Simulation summary

Within PET-OMat-S (machine-learned potential), monoclinic gallium aluminum phosphide (GaAlP2) [P2/m] is found to have a formation energy per atom of -0.32 eV atom⁻¹.
Within HSE06@PBE, tetragonal barium tin sulfide (Ba3SnS5) [I4/mcm] is found to have a calculated lowest direct bandgap of 2.695 eV.
Within r2SCAN meta-GGA, HfSiC2 [P63mc] (-3% uniaxial strain along [11-20]) is found to have a calculated lowest direct bandgap of 1.115 eV.
orthorhombic GeSi2O6 [C222] (at 3 GPa) was studied in PBE+D3(BJ) (remark: doubtful), where its hole effective mass (harmonic mean over directions) equals 2.656 m_0.
rhombohedral SnSi4C5 [R3m] (biaxially strained by +2.4% in the (11-20) plane) was studied in DFT (PBEsol), where its electron effective mass m* equals 0.37 m_0.
InGa4AlP6 [R3] was studied in DFT (PBEsol), where its volume equals 21.0 Å^3/atom.
Within DFT (PBEsol), tetragonal Cd5S4Te [I-4m2] (constrained to the Hg5S4Te lattice) (remark: doubtful) is found to have a hole effective mass (harmonic mean over directions) of 0.565 m_0.
cubic intermetallic Dy3Co6Ga2 [Im-3m] was studied in DFT (PBE), where its volume equals 15.8 Å^3/atom.
trigonal Al2PAs [P3m1] was studied in PBE0@PBE, where its calculated lowest direct bandgap equals 3.377 eV.
3R-tungsten disulfide (biaxially strained by -3.6% in the (0001) plane) was studied in vdW-DF-C09, where its hole effective mass (harmonic mean over directions) equals 0.812 m_0, its elastic strain energy equals 45.96 meV per atom and its mean in-plane stress σ∥ (positive = tensile) equals -12.40 GPa. As measured, WS2 (single layer, P63/mmc) has a hole mass of 0.4 m_e (monolayer, film, 110 K, ARPES).
rhombohedral YCrO3 (yttrium chromite) [R-3c] (-1.5% biaxial strain parallel to (0001), zero out-of-plane strain) was studied in r2SCAN meta-GGA, where its calculated bandgap energy equals 2.53 eV.
hexagonal Ti (titanium) [P6/mmm] (biaxially strained by +1.6% in the (11-20) plane) was studied in DFT-LDA, where its lattice parameter a equals 4.491 angstrom, its c lattice constant equals 2.815 angstrom, its theoretical density equals 4.920 g/cm³, its average nearest-neighbour interatomic distance equals 2.639 angstrom, its shortest Ti–X distance (X in the first shell) equals 2.551 angstrom and its d_max from Ti to its first coordination shell equals 2.962 angstrom. As measured, unstrained Ti (α, hexagonal, P63/mmc) has a density of 4.5 g/cm³. As measured, unstrained Ti (ω, P6/mmm) has a = 4.625, c = 2.813 Å.